First-principles data

Compound; Symmetry; Case; measured; Functional; Remark; Result
Ta₃Si₅Ge₈; Pmm2; -; -; r²SCAN; -; DOS within ~0.4 eV of E_F 0.491 states/eV per atom
Al₂GaB₃Sb₆; P3m1; -; -; LAK; -; E_f 0.25 eV per atom
Sr2InVO6; Fm-3m; -; -; r²SCAN; doubtful: it includes the strain energy of another functional's geometry; E_f -2.73 eV per atom
ordered Sc₀.₈Al₀.₂N; R3̄m; -; -; PBE; doubtful: it includes the strain energy of another functional's geometry; E_f -1.79 eV per atom
PtSn₂ZrSe₈; C2/m; shear strain of +3% between the [001] and [010] directions; -; PBEsol; -; "E_strain 0.966 meV atom⁻¹; shear stress component 0.412 GPa"
NiRuCo; P3m1; -; -; vdW-DF-cx; -; net magnetization 0.00 Bohr magnetons per atom
copper indium oxide; P3m1; -; -; PBE; -; E_f -0.85 eV per atom
Sb2CO5; Imm2; at 4.5 GPa; -; PBE+D3; -; computed smallest valence-to-conduction band gap at the same k-point 1.526 eV
HfZr3Se8; P-42m; -; -; PBE; -; "mass density 6.217 g/cm³; mean nearest-neighbour distance 2.687 angstrom; lattice parameter a 6.605 angstrom; cell parameter along the c axis 6.637 angstrom; mean distance between the selenium site and the 2 closest atoms 2.752 angstrom"
monostrontium ruthenate; P4/mbm; -; SrRuO3 (Pnma): volume 12.08 Å³/atom (diffraction); PBEsol; -; volume per atom 11.9 Å^3/atom
FeCrB₈; P2/m; [100] axis strained uniaxially by -3%; -; MACE-MPA-0 (machine-learned potential); -; "E_strain 9.658 meV atom⁻¹; uniaxial stress (+ tensile, − compressive) -14.09 GPa"
InGaAlN3; Cc; -; -; PBE0; -; computed band gap 3.43 eV
CdPbTe₂; C2/m; (001) biaxial strain, ε = -0.5%; -; MACE-MPA-0 (machine-learned potential); -; volume per atom 31.8 Å^3/atom
Ag2SnCSiO7; P21/m; -; -; SevenNet-0 (machine-learned potential); -; E_f -1.47 eV per atom
K₃TeF; Pm3̄m; -; -; PBE+D3(BJ); -; volume per atom 28.7 Å^3/atom
aluminium niobate; Pnc2; -; -; PBEsol; -; longest center-to-vertex distance in the Al coordination polyhedron 2.002 angstrom